Calculated properties

SnSe, free-standing 2D crystal by PW91 (remark: doubtful: the cell's symmetry or starting geometry may have kept it from a lower structure; without LO-TO splitting) -> highest optical phonon frequency at Γ 195 cm-1
WMoSi4 [Cmmm] by DFT-LDA (remark: without LO-TO splitting) -> highest optical phonon frequency at Γ 448 cm-1
fluorite-type CoSi₂ [Fm3̄m], uniaxial [111] strain of +3% by GFN1-xTB (tight binding) (remark: without LO-TO splitting) -> highest optical phonon frequency at Γ 330 cm-1
OsSnSe [Pmn21] by vdW-DF-cx (remark: without LO-TO splitting) -> highest optical phonon frequency at Γ 270 cm-1
Co₂Cl₃Br₃, free-standing 2D crystal by PET-OMat-S (machine-learned potential) (remark: without LO-TO splitting) -> highest optical phonon frequency at Γ 329 cm-1
InTe [R3m], with the lattice vectors of InSe by PBE+D3 (remark: without LO-TO splitting) -> highest optical phonon frequency at Γ 239 cm-1
Li₃Cd [Fm3̄m] by PET-MAD-S 1.6 (machine-learned potential) (remark: without LO-TO splitting) -> highest optical phonon frequency at Γ 348 cm-1
TiGe3O8 [Immm] by DFT (PBE) (remark: without LO-TO splitting) -> highest optical phonon frequency at Γ 795 cm-1
AuCu3-type ScPd₃ by MACE-MPA-0 (machine-learned potential) (remark: without LO-TO splitting) -> highest optical phonon frequency at Γ 193 cm-1
YSc₂InN₄ [I4/mmm], uniaxial [100] strain of +0.75% by DFT (PBEsol) (remark: without LO-TO splitting) -> highest optical phonon frequency at Γ 542 cm-1
FeCoSi [P3̄m1] by PET-OMat-S (machine-learned potential) (remark: without LO-TO splitting) -> highest optical phonon frequency at Γ 348 cm-1
ScCuO₂ [P3m1] by DFT (PBE) (remark: without LO-TO splitting) -> highest optical phonon frequency at Γ 586 cm-1
TiRuIrAl [P4mm] by optB88-vdW (remark: without LO-TO splitting) -> highest optical phonon frequency at Γ 395 cm-1
WMoSe₄, free-standing 2D crystal, uniaxially strained by +1.6% along a shortest lattice vector by PET-OMat-S (machine-learned potential) (remark: without LO-TO splitting) -> highest optical phonon frequency at Γ 330 cm-1
HfZr3CN3 [R3m] by PET-OMat-S (machine-learned potential) (remark: without LO-TO splitting) -> highest optical phonon frequency at Γ 576 cm-1
BaCo₂SbAsO₈ [R3] by MACE-MPA-0 (machine-learned potential) (remark: without LO-TO splitting) -> highest optical phonon frequency at Γ 831 cm-1
SnSiO₄ [Cmmm], -3% biaxial strain parallel to (001) by DFT (PBEsol) (remark: without LO-TO splitting) -> highest optical phonon frequency at Γ 890 cm-1
InGaAl₂N₄ [P4̄2m] by r²SCAN+D3(BJ) (remark: without LO-TO splitting) -> highest optical phonon frequency at Γ 699 cm-1
CrB-type CaSi [Cmcm] by PET-OMat-S (machine-learned potential) (remark: without LO-TO splitting) -> highest optical phonon frequency at Γ 377 cm-1; vs expt.: CaSi (Cmcm): highest zone-centre phonon 355.9 cm⁻¹ (film, micro-Raman at room temperature)
HfGe₂SiO₈ [Pmmm] by SevenNet-l3i5 (machine-learned potential) (remark: without LO-TO splitting) -> highest optical phonon frequency at Γ 865 cm-1
ZrN [Fm-3m], on the lattice of TiN by SevenNet-0 (machine-learned potential) (remark: without LO-TO splitting) -> highest optical phonon frequency at Γ 640 cm-1
CTi₂O₆ [C222] by DFT (PBE) (remark: without LO-TO splitting) -> highest optical phonon frequency at Γ 1109 cm-1
CuAlTe2 [P3m1], at 6 GPa by DFT (PBEsol) (remark: doubtful; without LO-TO splitting) -> highest optical phonon frequency at Γ 375 cm-1
hcp Fe [P63/mmc], +3% uniaxial strain along [11-20] by DFT (PBE) (remark: doubtful; without LO-TO splitting) -> highest optical phonon frequency at Γ 323 cm-1